r²SCAN gives TiNb4CN4 in C2/m (+3% uniaxial strain along [100]) a cell volume per atom of 11 Å3/atom.

PBE gives cubic BaZrO3 in Pm-3m a bulk modulus B_0 of 149 GPa.

MACE-MPA-0 (machine-learned potential) predicts that SrSnNb₂O₆ in P4/mmm has a cell volume per atom of 14 Å3/atom.

PBEsol predicts that BiFeO₃ in R3c ((0001) plane strained biaxially by +1.5%, remaining dimensions unchanged) (remark: not the ground state) has a mean nearest-neighbour distance of 2.045 Å, a minimum first-shell coordination distance d_min of Bi of 2.361 Å and a maximum distance from Bi to its first-shell neighbors of 2.462 Å.

non-SCC DFTB (tight binding) predicts that 4H-SiC (ε_biax = +1.2% in the (0001) plane) (remark: without LO-TO splitting) has a highest Γ-point phonon frequency of 780 cm^-1. Measurements on unstrained SiC (3-layer polytype, F-43m) find a highest zone-centre phonon of 795 cm⁻¹ (Raman).

PBE gives GeTaCSn in Pmm2 a maximum distance from Ta to its first-shell neighbors of 2.078 Å.

PBEsol predicts that HfW in Pm3̄m has a lattice parameter a of 3.294 Å, a density of 16.83 g/cm^3, a mean nearest-neighbour distance of 2.853 Å, a minimum first-shell coordination distance d_min of Hf of 2.853 Å and a maximum distance from Hf to its first-shell neighbors of 2.853 Å.

PBEsol predicts that NaCuNb₂O₆ in R3 has a computed energy band gap of 0.9 eV.